Calculated properties

Calculations on Zn3SeTe2 (P3m1) with RPBE yield a computed direct gap E_g,dir of 0.871 eV.

Calculations on Sc2AlP3 (P-6m2) (P = 5 GPa) with LDA (VWN) yield a D(E) averaged from about 0.2 eV below to about 0.2 eV above E_F of 0.197 states/eV per atom.

With DFT (PBEsol), we obtain for TiSiC2 (P3m1) (ε_biax = +2% in the (0001) plane) (remark: doubtful) a direction-averaged hole mass m_h (harmonic mean) of 1.423 mₑ.

Calculations on LaNi2As2 (I4/mmm) (P = 1.5 GPa) with MACE-MPA-0 (machine-learned potential) yield a volume per atom of 17 Å3/atom.

With DFT (PBEsol), we obtain for La5Pb3C (P6_3/mcm) a density ρ of 8.256 g/cm3, a mean nearest-neighbour distance of 3.028 Å, a lattice parameter a of 9.530 Å, a cell parameter along the c axis of 6.793 Å and a mean distance d_avg of the 8 nearest atoms from the C site of 2.825 Å.

Calculations on Y4Pd4AlBi (P4/m) (-3% [100] uniaxial strain) with PW91 yield a D(E) averaged from about 0.2 eV below to about 0.2 eV above E_F of 0.580 states/eV per atom and a uniaxial normal stress (compression negative) of -2.579 GPa.

With DFT (PBEsol), we obtain for SnGeSi8C10 (Pm) a computed direct gap E_g,dir of 1.000 eV.

Calculations on TiVC2 (Pmmm) with DFT-LDA yield a D(E) averaged from about 0.2 eV below to about 0.2 eV above E_F of 0.552 states/eV per atom and a ⟨v_F⟩ of 4.156 10⁵ m/s.

With PBEsol+D3(BJ), we obtain for a sheet of BiSb3Te6 (+1% biaxial strain in its plane) a computed E_gap of 0.6 eV.

Calculations on KMgNiO6I (P312) (ε_biax = +2.4% in the (0001) plane) with CHGNet 0.3.0+D3(BJ) (machine-learned potential) yield a strain energy of 9.704 meV per atom and a ⟨σ_∥⟩ (tension positive) of 4.127 GPa.

With r2SCAN meta-GGA, we obtain for SnGeO4 (I4_1md) a direction-averaged hole mass m_h (harmonic mean) of 1.411 mₑ.

Calculations on B2 cobalt aluminide with r2SCAN meta-GGA yield a D(E) averaged from about 0.2 eV below to about 0.2 eV above E_F of 0.362 states/eV per atom and a ⟨v_F⟩ of 3.227 10⁵ m/s.

With DFT (PBE), we obtain for KO3Cl (Pnma) (+4.5% shear, axes [001] and [100]) a strain energy of 0.744 meV per atom and a shearing stress (τ) of 0.279 GPa.

Calculations on YNbO4 (yttrium niobate) (Cmmm) (P = 6 GPa) with HSE06@PBE yield a computed direct gap E_g,dir of 4.516 eV. When YNbO4 (monoclinic fergusonite, C2/c) at ambient pressure is measured, the band gap is 4.55 eV (powder, UV-vis diffuse reflectance).

With RPBE, we obtain for HfTi2Nb2N5 (R3m) (remark: doubtful: it includes the strain energy of another functional's geometry) a formation enthalpy of -1.2 eV/atom.

With revPBE, we obtain for PdAu (R-3m) (ε_biax = +2.4% in the (10-10) plane) a D(E) averaged from about 0.2 eV below to about 0.2 eV above E_F of 0.628 states/eV per atom and a ⟨v_F⟩ of 5.226 10⁵ m/s.

Calculations on PbZnSe2 (P3m1) with DFT (PBEsol) yield a direction-averaged hole mass m_h (harmonic mean) of 0.431 mₑ.

Calculations on cubic BTO (Pm-3m) (ε_biax = -1.5% in the (001) plane) with r2SCAN meta-GGA yield an electron effective mass of 0.61 mₑ. When unstrained BaTiO3 (P4mm) is measured, the electron mass is 6.5 m_e.

With DFT (PBE), we obtain for KCoO2 (I-4) (ε_biax = +0.75% in the (001) plane) a strain perpendicular to the (001) plane of -1.336 %.

Calculations on HfTiZr2O8 (I-42m) with DFT (PBE) yield a formation enthalpy of -3.4 eV/atom.

Calculations on 1T-hafnium disulfide (P-3m1) (+3.38% shear, axes [1-100] and [11-20]) with PET-OMAD-S+D3(BJ) (machine-learned potential) (remark: without LO-TO splitting) yield a highest Γ-point phonon frequency of 336 cm^-1. Measurements on unstrained HfS2 (1T, P-3m1) find a highest zone-centre phonon of 340.2 cm⁻¹ (300 K, Raman scattering).

Calculations on LiAgC12 (P6/mmm) with DFT (PBE) (remark: doubtful) yield a cell parameter along the c axis of 11.62 Å and a mean distance d_avg of the 18 nearest atoms from the Ag site of 4.198 Å.

With r2SCAN meta-GGA, we obtain for wurtzite InN (P63mc) (at 3 GPa) a polycrystalline shear modulus in the Voigt-Reuss-Hill approximation of 55.55 GPa, a polycrystalline Young's modulus (Hill) of 148.7 GPa, a stiffness matrix element C11 of 235.6 GPa, a stiffness matrix element C12 of 125.2 GPa, a stiffness matrix element C13 of 105.6 GPa and a stiffness matrix element C33 of 239.4 GPa. Experiment gives InN (P63mc) a C11 of 225 GPa (film, grazing-incidence inelastic x-ray scattering), a C13 of 108 GPa (film, grazing-incidence inelastic x-ray scattering) and a C33 of 265 GPa (film, grazing-incidence inelastic x-ray scattering). Experiment gives InN (wurtzite, P63mc) at ambient pressure a C12 of 104 GPa (300 K).

Calculations on Cu2CaSnSe4 (I-42m) with DFT (PBEsol) yield a volume per atom of 25 Å3/atom.